Computed values

Crystal & Space group & System & Theory & V/N [Å3/atom] & observed \\
\hline
Sc$_4$HfZrIn$_2$ & I4/mmm & - & hybrid DFT (HSE06) & 23.1 & - \\
AuCu2Zn & P4/mmm & - & hybrid DFT (HSE06) & 13.9 & - \\
VPd3Se4 & P-43m & - & PET-OMat-S (machine-learned potential) & 25.8 & - \\
CoAuSn$_4$ & P4/mmm & - & DFT (PBEsol) & 21.8 & - \\
Al$_3$P$_2$As & P$\bar{4}$m2 & at 2 GPa & DFT (PBEsol) & 20.8 & - \\
BeHg2Zn2Te5 & R3m & - & PET-MAD-S 1.6 (machine-learned potential) & 30.0 & - \\
AlSb & P6$_3$/mmc & +1% biaxial strain in the (0001) plane & rMS-RPBEl & 23.7 & unstrained AlSb (F-43m): volume = 28.86 Å³/atom (diffraction) \\
A15 Cr$_3$Ge & - & -4.5% biaxial strain in the (111) plane & DFT (PBEsol) & 11.0 & - \\
Ga4BiSb3 & P-43m & - & DFT (r2SCAN) & 29.6 & - \\
Hg3Ga3Te2SeI3 & P31m & - & PBEsol+D4 & 30.2 & - \\
Cu$_3$Ag & I4/mmm & - & optB88-vdW & 13.4 & - \\
tetragonal BaO$_2$ & - & - & OFR2 & 16.1 & volume = 16.33 Å³/atom (diffraction) \\
Ba2ZrPbO6 & Fm-3m & - & r2SCAN+rVV10 & 15.1 & - \\
CsAgS & P6$_3$/mmc & - & hybrid DFT (HSE06) & 29.9 & - \\
LaCuAs & P6$_3$/mmc & - & r2SCAN+D3(BJ) & 21.1 & - \\
InGa3P3As & R3m & - & GFN1-xTB (tight binding) & 23.4 & - \\